formula & symmetry & system & functional & remark & result & expt. \\
\hline
CaAs & P-62m & -0.5% uniaxial strain along [0001] & DFT-r2SCAN & - & mean transverse strain 0.089 % & - \\
Sc6Mg2O & Fm-3m & under biaxial strain of -4.5% in the (110) plane, other dimensions fixed & rev-vdW-DF2 & - & density of states within about 0.2 eV of the Fermi level 1.035 states/eV per atom & - \\
MnMg7O8 & P4/mmm & - & rigid-ion Morse (force field) & - & elastic constant C44 100.5 GPa; Poisson's ratio (Hill average) 0.250; longitudinal speed of sound in a polycrystal 8.789 km/s; transverse speed of sound in a polycrystal 5.073 km/s; elastic Debye temperature 786.2 K & - \\
Al4Ni3Ru & P4/mmm & - & DFT-PBEsol & - & elastic constant C33 263.7 GPa; elastic constant C44 129.4 GPa; Poisson's ratio (Hill average) 0.277; longitudinal speed of sound in a polycrystal 6.896 km/s; transverse speed of sound in a polycrystal 3.830 km/s; elastic Debye temperature 553.0 K & - \\
CdPbSe2 & P3m1 & - & MACE-MPA-0 (machine-learned potential) & without LO-TO splitting & highest zone-center phonon 154 cm⁻¹ & - \\
GaCuBeSe3 & Cc & ε_biax = +0.5% in the (001) plane & DFT-PBEsol & - & electron effective mass 0.12 electron masses & - \\
SnIrZrLi & F-43m & - & BLYP & - & bulk modulus 127 GPa & - \\
InSc2YAs & P4/mmm & - & DFT-r2SCAN & - & density of states within about 0.2 eV of the Fermi level 0.496 states/eV per atom & - \\
Ti2Ir2Co2CdGa & P-4m2 & - & r2SCAN+rVV10 & doubtful: the run may have ended in a false, metastable or unconverged electronic or spin state & volume 13.8 Å³ per atom & - \\
CuSr & P63/mmc & - & DFT (LDA) & - & calculated band gap 0.00 eV & - \\
Ca3SiO & Imma & -1.5% biaxial strain in the (010) plane & DFT-r2SCAN & - & calculated band gap 0.17 eV & unstrained Ca3SiO (Imma): band gap 0.87 eV (powder, diffuse reflectance) \\
Hf3Pt & Pm-3n & - & DFT-PBEsol & - & lowest optical phonon at the zone centre (negative if imaginary) 74.18 cm⁻¹ & - \\
Co7Sn & Fm-3m & - & OFR2 & - & magnetic moment 1.30 μB per atom & - \\
Al3InP2SbAs & Cm & ε_biax = -1% in the (100) plane & DFT-HSE06 & - & longest distance from As to its first shell of neighbours 2.482 Å; strain normal to the (100) plane 0.526 % & - \\
Cu4CoSn2S7 & C2 & - & PBEsol+DMFT & not the ground state & largest lasting moment of a d shell in the paramagnet 2.824 μB; largest instantaneous moment of a d shell 2.871 μB & - \\
TiMn2NiO6 & R3 & - & r2SCAN-L & - & magnetic moment 0.60 μB per atom & - \\
AlPt2Ca2 & Immm & - & DFT-HSE06 & - & calculated band gap 0.00 eV & - \\
Sr2AuAsO6 & C2/m & -0.75% biaxial strain in the (010) plane & mBJ & - & electron effective mass 2.63 electron masses & - \\
Ti3Pt2NiSi3 & P3m1 & +1% uniaxial strain along [11-20] & B3PW91 & - & calculated band gap 1.77 eV & - \\
AlGa6P6As & R3m & - & GFN1-xTB (tight binding) & - & volume 22.5 Å³ per atom & - \\
NbSeS & P-3m1 & P-3m1 order with 38% unlike pairs & DFT (LDA) & doubtful: it includes the strain energy of another functional's geometry & energy relative to the P-3m1 order with 25% unlike pairs -1.812 meV/atom & - \\
In5GaP5As & Pmm2 & - & DFT-HSE06 & - & calculated band gap 1.25 eV & - \\
Au7V & I4/mmm & in the VPd7 lattice & WC & - & magnetic moment 0.29 μB per atom & - \\
WNbTe4 & Cmm2 & - & rev-vdW-DF2 & - & density of states within about 0.2 eV of the Fermi level 0.570 states/eV per atom & - \\
Al3Co6MoHf2 & P4/mmm & ε_biax = +3.6% in the (001) plane & DFT-r2SCAN & - & magnetic moment 0.46 μB per atom & - \\
AlMoO2 & R-3m & - & PBEsol+DMFT & - & largest lasting moment of a d shell in the paramagnet 0.074 μB; largest instantaneous moment of a d shell 1.622 μB; mass enhancement of the quasiparticles 1.126 & - \\
AlFeLa2O6 & C2/m & - & optB88-vdW & - & largest spin moment on one atom 3.911 μB & - \\
bismuth sesquioxide (Bi2O3) & P-421c & - & DFT-r2SCAN & - & elastic constant C33 77.94 GPa; elastic constant C44 31.45 GPa; Poisson's ratio (Hill average) 0.168; longitudinal speed of sound in a polycrystal 2.904 km/s; transverse speed of sound in a polycrystal 1.835 km/s; elastic Debye temperature 232.2 K & Bi2O3 (α, P21/c): Debye temperature 316 K \\
AuCuAg12 & Cmmm & uniaxial strain ε = -0.5% along [100] & DFT-r2SCAN & - & volume 16.9 Å³ per atom & - \\
TiWS2Se2 & P-6m2 & under biaxial strain of +2.4% in the (0001) plane, other dimensions fixed & rev-vdW-DF2 & doubtful: the average over energy may be far from the value at the Fermi level itself, and can even change the other way & density of states within about 0.2 eV of the Fermi level 0.525 states/eV per atom & - \\
SnSi5N8 & Pm & - & DFT-HSE06 & - & formation energy -0.89 eV per atom & - \\
Cu2CdSiTe4 & Ama2 & +2.25% shear strain between [100] and [010] & DFT-PBEsol & doubtful: the gap is so narrow that the bands may be inverted & electron effective mass 0.07 electron masses & - \\